DFT results

formula & symmetry & case & theory & remark & result & experimental value \\
\hline
cubic ScAl$_2$ & Fd$\bar{3}$m & on the lattice of YAl2 & SCAN & - & mean density of states in a window of roughly ±0.2 eV centred on E$_F$ 0.588 states/eV per atom & - \\
β-Sb2Te3 & C2/m & - & PBE+D3(BJ) & - & a-axis lattice constant 15.15 angstrom; b-axis length 4.242 angstrom; cell length c 9.630 angstrom; ρ 6.745 g cm⁻³; average nearest-neighbor distance ⟨d$_{NN}$⟩ 2.895 angstrom; β angle of the conventional unit cell 94.66 ° & Sb2Te3 (rhombohedral, R-3m): density = 6.5 g/cm³ \\
Au3Bi2 & P-3m1 & - & DFT (PBEsol) & without LO-TO splitting & top zone-centre optical mode 141 cm^-1 & - \\
tetragonal CrFeB$_2$ & I4$_1$md & -1% uniaxial strain along [110] & SevenNet-l3i5 (machine-learned potential) & - & average volume per atom 8 Å^3/atom & - \\
ZrWTe8 & P422 & - & DFT-LDA & - & mean density of states in a window of roughly ±0.2 eV centred on E$_F$ 0.272 states/eV per atom & - \\
hexagonal WAsI & P$\bar{6}$m2 & at 2 GPa & PBE+D3(BJ) & - & average volume per atom 20 Å^3/atom & - \\
monoclinic GeSi$_3$ & Cm & -3% biaxial strain in the (001) plane, other dimensions held & HSE06@PBE & - & computed direct gap E$_g$,dir 0.991 eV & - \\
rhombohedral In$_2$PSb & R$\bar{3}$m & +2% biaxial strain in the (0001) plane & DFT (PBEsol) & - & strain along the (0001) plane normal -2.105 % & - \\
tetragonal Hg$_2$ZnN$_2$ & I4/mmm & - & DFT (PBE) & - & mean density of states in a window of roughly ±0.2 eV centred on E$_F$ 0.232 states/eV per atom & - \\
hexagonal Ni$_4$SeTe$_3$ & P$\bar{6}$m2 & - & MACE-MPA-0 (machine-learned potential) & - & Hill shear modulus 26.14 GPa; VRH-averaged elastic modulus E 72.09 GPa; C$_{11}$ 144.6 GPa; C$_{12}$ 91.04 GPa; C$_{13}$ 68.89 GPa; C$_{33}$ 147.3 GPa & - \\
monoclinic YTaO$_4$ & P2$_1$ & -1% biaxial strain in the (010) plane & CHGNet 0.3.0 (machine-learned potential) & - & average volume per atom 12 Å^3/atom & unstrained YTaO4 (P2/c): volume = 12.21 Å³/atom (diffraction) \\
hexagonal InHfN$_2$F & P$\bar{6}$m2 & - & DFT (PBE) & - & computed direct gap E$_g$,dir 0.580 eV & - \\